Computed values

Compound, Symmetry, Case, Functional, Remark, Electron affinity [eV], experiment
WMoVSe6, -, sheet, DFT (r2SCAN), -, 5.20, -
monoclinic TiGeO4, C2/m, "(100) face, film thickness 9.3 Å", DFT (PBEsol), -, 4.15, -
trigonal YCu3P2, P-3m1, "(11-20) face, film thickness 3.9 Å", DFT (PBEsol), -, 4.12, -
orthorhombic CdZn2Te3, Cmc21, "(100) face, film thickness 13.1 Å", hybrid DFT (HSE06), -, 3.36, -
rhombohedral MoSSe, R3m, "isolated sheet, layer count 2", MS1, doubtful, 3.61, -
monoclinic CoPS, P21/c, "(010) face, film thickness 13.4 Å", SG4, -, 4.81, -
Na2CN2, C2/m, "(010) surface, 4.9 Å film", hybrid DFT (HSE06), -, 1.28, -
monoclinic ordered Cd0.8Hg0.2O, C2/m, "(100) face, film thickness 4.8 Å", DFT (r2SCAN), -, 4.35, -
Li6UO6, R-3m, "(10-11) surface, 10.3 Å film", DFT (r2SCAN), -, 2.56, -
monoclinic BaI2O6, C2/c, "(010) face, film thickness 7.9 Å", DFT (r2SCAN), -, 2.91, -
trigonal MgCrF6, P312, "(11-20) face, film thickness 7.2 Å", DFT (r2SCAN), -, 8.47, -
tetragonal AgZnPO4, I-4, "(100) face, film thickness 7.7 Å", DFT (r2SCAN), -, 4.54, -
rhombohedral Bi2S2Te, R3m, "isolated sheet, layer count 2", r²SCAN+D3(BJ), doubtful, 5.94, -
hexagonal MoTe2, P-6m2, "isolated sheet, layer count 2", HISS+SOC, -, 3.84, "MoTe2 (P63/mmc): electron affinity = 4.14 eV (film, 5.6 nm, UPS valence edge combined with the Tauc gap)"
rhombohedral Ba2AuP, R3m, "(11-20) face, film thickness 6.8 Å", hybrid DFT (HSE06), -, 2.10, -
tetragonal ordered LaAs0.5Sb0.5, P4/mmm, "(110) face, film thickness 12.6 Å", DFT (r2SCAN), -, 3.92, -